First-principles data

ordered Rb1.5Na0.5AuBi (space group Pm, #6) / HSE06 / mean atomic volume: 37.2 Å3/atom
NbRu6Al5 (space group Immm) / PBEsol / mean atomic volume: 13.6 Å3/atom
TaNi2Au (space group Fmmm) / EAM (force field) / mean atomic volume: 14.0 Å3/atom
CuIr2Al4 (space group P4/mmm, #123) / PET-OMat-S (machine-learned potential) / mean atomic volume: 15.2 Å3/atom
Ru2Te3 (space group R-3, #148) / r2SCAN / mean atomic volume: 22.8 Å3/atom
MgSnF6 (space group R-3, #148) / r2SCAN / mean atomic volume: 13.4 Å3/atom
MnFe2Co2 (space group C2/m, #12) / r2SCAN (remark: doubtful) / mean atomic volume: 12.0 Å3/atom
LiMg2Ni3H9 (space group P-3m1) / SevenNet-0 (machine-learned potential) / mean atomic volume: 7.3 Å3/atom
hexagonal YH3O3 / PBEsol / mean atomic volume: 8.4 Å3/atom [experiment: volume 8.59 Å³/atom (diffraction)]
SiSe (space group Cmc21, #36) / r2SCAN+D4 / mean atomic volume: 24.5 Å3/atom
ordered In0.2Al0.8P0.2As0.8 (space group Cm, #8) / r2SCAN / mean atomic volume: 23.4 Å3/atom
Na2Li2CaBi2 (space group R-3m, #166) / HSE06 / mean atomic volume: 26.5 Å3/atom
Sn4PSe3 (space group I4/mmm) / PET-MAD-S 1.6 (machine-learned potential) / mean atomic volume: 25.8 Å3/atom
In2S3 (space group Cm, #8) / r2SCAN+D3(BJ) / mean atomic volume: 22.8 Å3/atom [experiment: In2S3 (R-3c): volume 21.83 Å³/atom (diffraction)]
LuSn2 (space group Cmcm, #63) / PET-MAD-S 1.6 (machine-learned potential) / mean atomic volume: 24.8 Å3/atom
Ta6Mo (space group R-3, #148) / r2SCAN+rVV10 / mean atomic volume: 17.5 Å3/atom